[GGA-PBEsol] YWAs3 [P2_1/m, #11], (001)-plane biaxial strain: -0.5%: cell volume per atom = 29 Å³ per atom
[HSE] ZrTaTi2V2Ru2 [P-4m2, #115]: cell volume per atom = 16 Å³ per atom
[HISS] C6H4F8N2O6 [P-1, #2] (remark: doubtful): hole effective mass mh* harmonically averaged over directions = 6.238 mₑ
[HSE] BaMgSbH [P4/nmm, #129]: theoretical Eg (direct) = 1.708 eV, Hill shear modulus = 22.38 GPa, E_Hill = 54.44 GPa, elastic stiffness constant C11 = 83.18 GPa, elastic stiffness constant C12 = 13.61 GPa, elastic stiffness constant C13 = 23.37 GPa
[GGA-PBEsol] Sn3Ge3Se5Te [P4mm, #99]: cell volume per atom = 25 Å³ per atom
[HSE] calcium iridate [P6_322, #182]: theoretical band gap = 0.0 eV [experiment: CaIrO3 (post-perovskite, Cmcm): band gap 0.34 eV (resistivity)]
[HSE] Pb2BiTaO6 [Pmm2, #25]: theoretical Eg (direct) = 2.655 eV
[r²SCAN] Sr2UZnO6 [Fm-3m, #225]: theoretical Eg (direct) = 1.880 eV
[r²SCAN] Sc2GeO4 [Fd-3m, #227]: cell volume per atom = 13 Å³ per atom
[r2SCAN+D3(BJ)] C10H5ClF2N2OS [P-1, #2] (remark: doubtful): CBM effective mass = 3.46 mₑ
[GGA-PBEsol] calcium oxide [Pm-3m, #221]: cell volume per atom = 12 Å³ per atom [experiment: CaO (Fm-3m): volume 13.97 Å³/atom (293 K, diffraction)]
[HSE] Ag2CdGeS3Te [Pc, #7]: calculated density = 5.098 g/cm³, mean NN distance = 2.391 Å, a-axis length = 6.979 Å, unit cell dimension b = 8.467 Å, cell length c = 8.499 Å, lattice parameter β (conventional cell) = 125.9 degrees
[MACE-MPA-0 (machine-learned potential)] SrMg2Sb2O8 [P-3]: lowest optical phonon frequency at Γ (imaginary shown as negative) = 66.84 1/cm
[PET-OMat-S (machine-learned potential)] Ir4Ni5 [I4/mmm, #139]: cell volume per atom = 13 Å³ per atom
[AM05] CdCo2AsP [I4mm, #107]: theoretical band gap = 0.0 eV
[BLYP] PdAuIn3 [P2/m, #10]: density of states within about 0.2 eV of the Fermi energy = 0.302 states/eV per atom